Simulation summary

- B3 aluminum antimonide: r2SCAN average volume per atom 29.4 Å^3/atom [expt.: volume 28.86 Å³/atom (diffraction)]
- A7 antimony, P = 4.5 GPa: revTPSS average volume per atom 27.6 Å^3/atom [expt.: Sb (R-3m) at ambient pressure: volume 30.21 Å³/atom (299 K, diffraction)]
- MgSnP2 (P3m1): SevenNet-l3i5 (machine-learned potential) average volume per atom 25.8 Å^3/atom
- Pb2AsTaO6 (Amm2): PBEsol average volume per atom 14.6 Å^3/atom
- Hg3Se2Te (Imm2): PBEsol average volume per atom 30.8 Å^3/atom
- chalcopyrite-type zinc tin phosphide: r2SCAN average volume per atom 22.6 Å^3/atom
- InB5N3P3 (Amm2): PET-OMat-S+D3(BJ) (machine-learned potential) average volume per atom 13.3 Å^3/atom
- ordered Si1.5Ge1.5N4 (R3), +4.5% [0001] uniaxial strain: PBEsol average volume per atom 10.8 Å^3/atom
- TiTa5C6 (P-3m1): PET-OMAD-S (machine-learned potential) average volume per atom 10.8 Å^3/atom
- MgSiN2 (magnesium silicon nitride) (R3m): MACE-MPA-0 (machine-learned potential) average volume per atom 11.1 Å^3/atom
- MgCd2Zn3Se6 (P31m): LDA average volume per atom 23.9 Å^3/atom
- ScPb2TaO6 (Pmm2): MACE-MPA-0 (machine-learned potential) average volume per atom 14.2 Å^3/atom